Calculated properties

1. TiC, (001) film, about 9 Å thick: PW91 electron work function 4.5 eV
2. MnP-type NiSi (space group Pnma), (100) surface, 7.7 Å film: DFT-PBEsol electron work function 4.9 eV [expt.: NiSi (Pnma): work function = 4.84 eV]
3. Mo$_{2}$Ni$_{3}$P (space group No. 194), (10$\bar{1}$0)-oriented surface, 12.2 Å film: DFT-PBEsol electron work function 4.8 eV
4. ZrTiN2 (space group P-6m2), (11-20) surface, 4.6 Å film: DFT-r2SCAN electron work function 3.6 eV
5. In (space group I-43d), (001) surface, 9.0 Å film: WC electron work function 3.9 eV [expt.: In (I4/mmm): work function = 4.1 eV (approximate)]
6. 1T-TiSe$_{2}$, 2D sheet, 2 layers: DFT (LDA) electron work function 5.6 eV
7. IrNi$_{2}$Cu (space group No. 47), (110)-oriented surface, 8.5 Å film: optB86b-vdW (remark: doubtful) electron work function 5.4 eV
8. pyrite-type PdSe$_{2}$, (010)-oriented surface, 12.5 Å film: DFT-PBEsol electron work function 5.0 eV [expt.: PdSe2 (puckered pentagonal layered, Pbca): work function = 4.88 eV (film, 20 layers, Kelvin probe force microscopy)]
9. RuO2 (space group P42/mnm), (100) surface, 4.5 Å film: DFT-PBEsol electron work function 5.4 eV [expt.: RuO2 (tetragonal, P42/mnm): work function = 5.2 eV]
10. BaSi2 (space group I41/amd), (110) surface, 8.3 Å film: revPBE electron work function 3.0 eV
11. L11 NiCu, (11$\bar{2}$0)-oriented surface, 7.4 Å film: DFT-PBEsol electron work function 4.6 eV
12. Hf$_{3}$S$_{4}$Se$_{2}$, S-site Br (BrS) (site 3 of 4) in a sheet, 1 in 12: DFT-r2SCAN (remark: doubtful) electron work function 4.9 eV
13. NbC (space group No. 194), (0001)-oriented surface, 4.4 Å film: RPBE electron work function 3.4 eV [expt.: NbC (Fm-3m): work function = 4.02 eV (298 K)]
14. SiC (space group P63/mmc), (10-10) surface, 12.4 Å film: DFT (LDA) electron work function 6.1 eV [expt.: SiC (phase not stated): work function = 3.5 eV (apparent (Richardson) work function, thermionic emission)]
15. WC-type NbN (space group P-6m2), (11-20) surface, 8.9 Å film: DFT (LDA) electron work function 3.9 eV [expt.: NbN (phase not stated): work function = 3.92 eV]
16. Pt$_{2}$Si (space group No. 139), (101)-oriented surface, 13.1 Å film: rev-vdW-DF2 electron work function 5.2 eV [expt.: Pt2Si (I4/mmm): work function = 5.17 eV (photoemission in ultrahigh vacuum)]
17. bcc Fe, (001)-oriented surface, 8.5 Å film: DFT-PBE electron work function 3.9 eV [expt.: work function = 4.68 eV (bcc, single crystal, (001) face)]
18. Pd3P (space group Pnma), (010) surface, 3.7 Å film: DFT-PBEsol electron work function 4.7 eV
19. InGaSe2, Cd substituting for In in a sheet, 1 in 9: DFT (LDA) (remark: doubtful) electron work function 5.9 eV
20. NiAg$_{3}$ (space group No. 221), (111)-oriented surface, 9.0 Å film: DFT-PBE electron work function 4.6 eV
21. CoPd (space group P-6m2), (11-20) surface, 9.3 Å film: PBE+rVV10L electron work function 4.6 eV
22. PtIn2 (space group Fm-3m), (111) surface, 14.9 Å film: revPBE electron work function 3.9 eV
23. TaNb$_{3}$N$_{4}$ (space group No. 44), (100)-oriented surface, 5.9 Å film: DFT-PBE electron work function 3.8 eV
24. Zr$_{2}$N (space group No. 136), (001)-oriented surface, 4.9 Å film: r²SCAN+rVV10 electron work function 3.5 eV